compound  symmetry  system  functional  remark  result  expt.
Ti5Co  P4/mmm  -  BLYP  -  average DOS within approximately ±0.2 eV of the Fermi level 1.236 states/eV per atom  -
hexagonal Ti4CdC2As  P-6m2, #187  -  DFT-r2SCAN  -  volume per atom 14.2 Å³ per atom  -
rhombohedral In3GaSe3S  R3m, #160  -  r2SCAN+D3(BJ)  -  volume per atom 27.5 Å³ per atom  -
tetragonal K2TeI6  I4/m, #87  keeping the K2TeAt6 lattice  mTASK  -  theoretical energy gap 2.56 eV  unstrained K2TeI6 (P21/c): optical gap 1.38 eV (optical)
Y3ScPt4Ag4  Cm  +3.6% uniaxial strain along [100]  DFT-r2SCAN  -  average DOS within approximately ±0.4 eV of the Fermi level 0.444 states/eV per atom; energy relative to the unstrained structure 6.453 meV/atom; uniaxial stress (tension positive) 2.869 GPa  -
cubic Cs2InCrBr6  Fm-3m, #225  -  r2SCAN+rVV10  not the ground state; doubtful: it includes the strain energy of another functional's geometry  formation enthalpy -1.61 eV per atom  -
NbWCo10  P312  at 1.5 GPa  DFT-r2SCAN  -  average DOS within approximately ±0.4 eV of the Fermi level 1.009 states/eV per atom; near-EF spin polarization -56.81 %; largest on-site spin moment 1.627 μ_B  -
PbCd3S4  Pm  -  PET-OMat-S+D3(BJ) (machine-learned potential)  -  volume per atom 26.7 Å³ per atom  -
LaC2  Fm-3m  -  r2SCAN-L  -  volume per atom 18.0 Å³ per atom  LaC2 (I4/mmm): volume 16.95 Å³/atom (diffraction)
monoclinic PdCo2Sn4  C2/m, #12  -  DFT-HSE06  -  volume per atom 18.3 Å³ per atom  -
HgZn3S3Te  R3m  -0.8% biaxial strain in the (0001) plane  PET-MAD-S 1.6 (machine-learned potential)  -  volume per atom 22.7 Å³ per atom  -
LaSb  P63/mmc  -  DFT-r2SCAN  -  average DOS within approximately ±0.2 eV of the Fermi level 0.094 states/eV per atom; relative energy vs. the P4/mmm polymorph -175.9 meV/atom  -
Ca2CdAsBi  Cmc21  -  MACE-MPA-0 (machine-learned potential)  without LO-TO splitting  highest Γ-point phonon frequency 222 cm^-1  -
monoclinic GdY3Sc4O12  Pm, #6  -  SevenNet-0 (machine-learned potential)  -  formation enthalpy -3.57 eV per atom  -
monoclinic CdCuZn2O4  P2/m, #10  -  DFT-PBEsol  -  average DOS within approximately ±0.2 eV of the Fermi level 0.460 states/eV per atom  -
orthorhombic Ag2AsOF5  Imm2, #44  -  DFT-HSE06  -  strong optical absorption onset E_onset at 10 μm⁻¹ 7.045 eV; reflectance (589 nm) 3.336 %; optical constant n at 589 nm 1.447; optical extinction coefficient at a wavelength of 589 nm 0.000; optical constant n at 193 nm 1.558; optical extinction coefficient at a wavelength of 193 nm 0.078  -
hexagonal CaInPb  P63/mmc, #194  pressure: 2 GPa  DFT-PBEsol  -  average DOS within approximately ±0.2 eV of the Fermi level 0.427 states/eV per atom  -
rhombohedral Pb7Se3Te4  R-3m, #166  +1.6% axial strain along [0001] at fixed cross-section  DFT-PBEsol  -  average electron effective mass 0.12 m_0  -
tetragonal CdTe  P42/mnm, #136  [001], [110] shear strain component = +1.12%  DFT-r2SCAN  -  theoretical energy gap 1.27 eV  unstrained CdTe (β, F-43m): band gap 1.44 eV (300 K)
tetragonal Zr2MoAg  P4/mmm, #123  -  DFT (LDA)  -  volume per atom 18.3 Å³ per atom  -
monoclinic TaWV2GeSi  Pm, #6  -  DFT-PBEsol  -  formation enthalpy -0.37 eV per atom  -
tetragonal MgGa2  I4/mmm, #139  -  DFT-r2SCAN  -  C33 110.6 GPa; C44 1.03 GPa; VRH Poisson's ratio 0.443  -
monoclinic Pb2HgTe2Cl2  C2/m, #12  -  DFT-PBEsol  -  volume per atom 30.4 Å³ per atom  -
tetragonal Ba2Sr2Zn  I4/mmm, #139  -  AM05  -  average DOS within approximately ±0.2 eV of the Fermi level 0.970 states/eV per atom  -